{"compound": "trigonal NaCaHoBr6", "space_group": "P-31c", "method": "r2SCAN+rVV10", "volume per atom [Å3/atom]": 31.6}
{"compound": "trigonal HfNiCuIn", "space_group": "P-3m1", "method": "DFT (r2SCAN)", "volume per atom [Å3/atom]": 16.1}
{"compound": "trigonal RbPuSnI6", "space_group": "P312", "method": "r2SCAN+U", "volume per atom [Å3/atom]": 50.2}
{"compound": "rhombohedral CsK2Ag3Bi2", "space_group": "R-3m", "method": "r2SCAN+rVV10", "volume per atom [Å3/atom]": 32.8}
{"compound": "orthorhombic TaPt3", "space_group": "Pmmn", "method": "DFT (r2SCAN)", "volume per atom [Å3/atom]": 15.6, "experiment": "volume = 15.39 Å³/atom (diffraction)"}
{"compound": "orthorhombic RbLiLa2Te4", "space_group": "Cmcm", "method": "r2SCAN+rVV10", "volume per atom [Å3/atom]": 36.3}
{"compound": "TiFe4Al3", "space_group": "P4/mmm", "method": "DFT (r2SCAN)", "volume per atom [Å3/atom]": 12.3}
{"compound": "tetragonal Cr2Al", "space_group": "I4/mmm", "method": "DFT (r2SCAN)", "volume per atom [Å3/atom]": 13.4}
{"compound": "orthorhombic Hf3CuC", "space_group": "Cmcm", "method": "DFT (r2SCAN)", "volume per atom [Å3/atom]": 16.4}
{"compound": "LaAlSn", "space_group": "P3m1", "method": "DFT (r2SCAN)", "volume per atom [Å3/atom]": 27.2}
{"compound": "tetragonal Y2Ni3AuSi4", "space_group": "P-4m2", "method": "DFT (r2SCAN)", "volume per atom [Å3/atom]": 15.5}
{"compound": "orthorhombic MgPdAu", "space_group": "Cmcm", "method": "DFT (r2SCAN)", "volume per atom [Å3/atom]": 16.4}
{"compound": "monoclinic Li4HfGeO6", "space_group": "C2", "method": "DFT (r2SCAN)", "volume per atom [Å3/atom]": 9.3}
{"compound": "orthorhombic VMn2Si6", "space_group": "C222", "method": "DFT (r2SCAN)", "volume per atom [Å3/atom]": 11.8}
{"compound": "rhombohedral CaBi2GaO6", "space_group": "R3", "method": "DFT (r2SCAN)", "volume per atom [Å3/atom]": 13.7}
{"compound": "trigonal TlBiHgF6", "space_group": "P-31c", "method": "DFT (r2SCAN)", "volume per atom [Å3/atom]": 20.4}
{"compound": "triclinic C24H42As2Cl2Pd", "space_group": "P-1", "method": "r2SCAN+rVV10", "volume per atom [Å3/atom]": 9.2}
{"compound": "tetragonal Pd2TiAl", "space_group": "P4/mmm", "method": "DFT (r2SCAN)", "volume per atom [Å3/atom]": 14.8}
{"compound": "monoclinic K4Cu3(HAsO4)2(AsO4)2", "space_group": "P21/c", "method": "DFT (r2SCAN)", "volume per atom [Å3/atom]": 13.9}
{"compound": "monoclinic ZrPd2Zn2", "space_group": "C2/m", "method": "DFT (r2SCAN)", "volume per atom [Å3/atom]": 15.7}
{"compound": "orthorhombic La3BC3", "space_group": "Cmcm", "method": "DFT (r2SCAN)", "volume per atom [Å3/atom]": 18.5}
{"compound": "rhombohedral Ba3FeRhO6", "space_group": "R-3c", "method": "r2SCAN+U", "volume per atom [Å3/atom]": 15.0}
{"compound": "ZrTi", "space_group": "Pnma", "method": "DFT (r2SCAN)", "volume per atom [Å3/atom]": 20.4}
{"compound": "BaOsGa3", "space_group": "Pm-3m", "method": "DFT (r2SCAN)", "volume per atom [Å3/atom]": 22.8}
{"compound": "monoclinic Ba3SiBr2", "space_group": "C2/m", "method": "r2SCAN+rVV10", "volume per atom [Å3/atom]": 39.0}
{"compound": "orthorhombic RhPd6Zn5", "space_group": "Cmmm", "method": "DFT (r2SCAN)", "volume per atom [Å3/atom]": 14.1}
{"compound": "triclinic Li7W5O16", "space_group": "P1", "method": "r2SCAN+U", "volume per atom [Å3/atom]": 10.5}
{"compound": "orthorhombic Y2InSn", "space_group": "Amm2", "method": "DFT (r2SCAN)", "volume per atom [Å3/atom]": 27.9}
{"compound": "GdRu2Ge2", "space_group": "I4/mmm", "method": "DFT (r2SCAN)", "volume per atom [Å3/atom]": 17.8}
{"compound": "tetragonal BaCuCmO2(BO3)", "space_group": "P4bm", "method": "r2SCAN+U", "volume per atom [Å3/atom]": 12.6}
{"compound": "tetragonal MgHfIrPt", "space_group": "I-4m2", "method": "DFT (r2SCAN)", "volume per atom [Å3/atom]": 16.4}
{"compound": "orthorhombic CsIrWO6", "space_group": "Imma", "method": "DFT (r2SCAN)", "volume per atom [Å3/atom]": 14.9}